AuAg2In [P3m1], +1.2% biaxial strain in the (11-20) plane; PET-OMat-S (machine-learned potential); V/N: 19.7 Å³/atom
monoclinic Co3NiC2 [Pm, No. 6], ε_biax = +2.4% in the (001) plane; SCAN; theoretical energy gap: 0.00 eV
monoclinic ordered Cd0.5Zn0.5S0.2Te0.8 [Cm, No. 8], +2% biaxial strain parallel to (100), zero out-of-plane strain; DFT-PBEsol (remark: doubtful: the gap is so narrow that the bands may be inverted); electron effective mass m*: 0.07 m0
tetragonal NbRu2Al [P4/mmm, No. 123], applied [110]–[001] shear of +6.75%; DFT (LDA) (remark: without LO-TO splitting); highest Γ-point phonon frequency: 383 1/cm
gray tin (Sn), at 6 GPa; DFT-PBE; density of states at the Fermi level: 0.022 states/eV per atom
monoclinic PtNi3Si4 [Pm, No. 6], ε_biax = -1.6% in the (001) plane; PW91; electronic density of states near the Fermi level (within about 0.4 eV): 0.289 states/eV per atom
orthorhombic HfWSi4 [F222, No. 22]; MACE-MPA-0 (machine-learned potential) (remark: without LO-TO splitting); highest Γ-point phonon frequency: 343 1/cm
tetragonal RuSi2 [I4/mmm, No. 139], constrained to the RuAl2 lattice; AM05; electronic density of states near the Fermi level (within about 0.2 eV): 0.765 states/eV per atom; avg. Fermi velocity v_F: 4.501 10⁵ m/s
orthorhombic Sr3P4 [Fdd2, No. 43], +3% [001] uniaxial strain; DFT-PBEsol; V/N: 25.6 Å³/atom; vs measured: unstrained Sr3P4 (Fdd2): volume = 25.90 Å³/atom (diffraction)
monoclinic IrCoNi2Si4 [Pm, No. 6], ε_biax = +2.4% in the (001) plane; DFT-PBE; electronic density of states near the Fermi level (within about 0.2 eV): 0.353 states/eV per atom
hexagonal HfTi3AlN3 [P-6m2, No. 187]; rSCAN; electronic density of states near the Fermi level (within about 0.4 eV): 0.273 states/eV per atom
tetragonal CaCu2O2 [I41/amd, No. 141], +2% biaxial strain parallel to (001), zero out-of-plane strain; DFT-PBE; energy relative to the unstrained structure: 2.427 meV per atom